DFT results

L10 TiGa ((001)-plane biaxial strain: +2.4%) was studied in PBEsol, where its density of electronic states g(E) within roughly 0.2 eV on either side of the Fermi level equals 0.746 states/eV per atom, its average electron speed at the Fermi level equals 4.073 10⁵ m/s, its E(ε) − E(0) equals 10.27 meV atom⁻¹ and its mean in-plane stress σ_∥ (positive = tensile) equals 4.249 GPa.
Nb2S5 (Pbam) was studied in PBEsol (remark: without LO-TO splitting), where its maximum zone-center phonon frequency (no LO-TO splitting) equals 484 cm^-1.
Within HSE06, RuFe3Si4 (R3) (+1% biaxial strain in the (0001) plane) (remark: doubtful: the step to a band edge, which was taken from another method's bands, may not hold here) is found to have a calculated smallest direct gap of 1.297 eV.
TlGaPAs (Pmm2) was studied in PBEsol, where its average volume per atom equals 24.8 Å³ per atom.
Within PBE, MoSi (P213) ((110)-plane biaxial strain: -1.2%) is found to have a density of electronic states g(E) within roughly 0.2 eV on either side of the Fermi level of 0.675 states/eV per atom, an E(ε) − E(0) of 5.891 meV atom⁻¹ and a mean in-plane stress σ_∥ (positive = tensile) of -5.260 GPa.
Within LDA, ordered Ge0.2Si0.8C (R3m) ((0001)-plane biaxial strain: -1.5%) is found to have a hole effective mass (harmonic mean over directions) of 0.592 m_e.
rhombohedral KNbO3 (R3m) (started as R3m) was studied in PBEsol (remark: doubtful: it includes the strain energy of another functional's geometry), where its E_form equals -2.60 eV atom⁻¹. Measurements on KNbO3 (orthorhombic perovskite, Amm2) find a formation enthalpy of -2.769 eV/atom (powder, 298 K, oxide melt solution calorimetry with thermochemical cycle).
CoNiCu2 (P4mm) ((001)-plane biaxial strain: -2.4%) was studied in PBEsol, where its density of electronic states g(E) within roughly 0.2 eV on either side of the Fermi level equals 0.719 states/eV per atom, its average electron speed at the Fermi level equals 3.536 10⁵ m/s, its spin polarisation near the Fermi level equals -46.57 % and its maximum spin magnetic moment on a single atom equals 1.538 Bohr magnetons.
ordered Ta0.5Nb0.5 (Cmmm) (in the unit cell of TaMo) was studied in PBEsol, where its S-wave velocity of the polycrystalline material equals 2.059 km s⁻¹ and its elastic-constant Debye temperature T_D equals 273.1 K. Experimentally, unstrained Ta0.5Nb0.5 (alloy, Im-3m) has a Debye temperature of 239 K (calorimetric, T³ term of normal-state heat capacity).
8H-SiC ((10-10)-plane biaxial strain: -0.8%) was studied in EDIP (force field), where its average volume per atom equals 10.3 Å³ per atom. Measurements on unstrained SiC (8-layer polytype, P63mc) find a volume of 10.34 Å³/atom (diffraction).
ordered Mg0.25Zn0.75O (Cm) (Cm configuration, 46% heteroatomic pairs) was studied in rigid-ion Morse (force field), where its average volume per atom equals 11.7 Å³ per atom.
Mg3PAs (Cmme) was studied in PBEsol, where its electron band mass equals 0.29 m_e.
Within PW91, a free-standing 2D crystal of W3S4Se2 (under an in-plane biaxial strain of +3%) (remark: doubtful) is found to have an ionisation energy of 5.23 eV.
Within PBEsol, La3Ir2 (R-3) is found to have a density of electronic states g(E) within roughly 0.4 eV on either side of the Fermi level of 0.794 states/eV per atom.
Within MACE-MPA-0 (machine-learned potential), ZrO2 (P42/nmc) (+2.4% uniaxial deformation along [001]) (remark: without LO-TO splitting) is found to have a maximum zone-center phonon frequency (no LO-TO splitting) of 600 cm^-1. Experiment gives unstrained ZrO2 (tetragonal, P42/nmc) a highest zone-centre phonon of 648 cm⁻¹ (powder, Raman spectroscopy).
Within CHGNet 0.3.0 (machine-learned potential), ZrTi4Nb3N8 (R3m) (at 10 GPa) is found to have an average volume per atom of 10.1 Å³ per atom.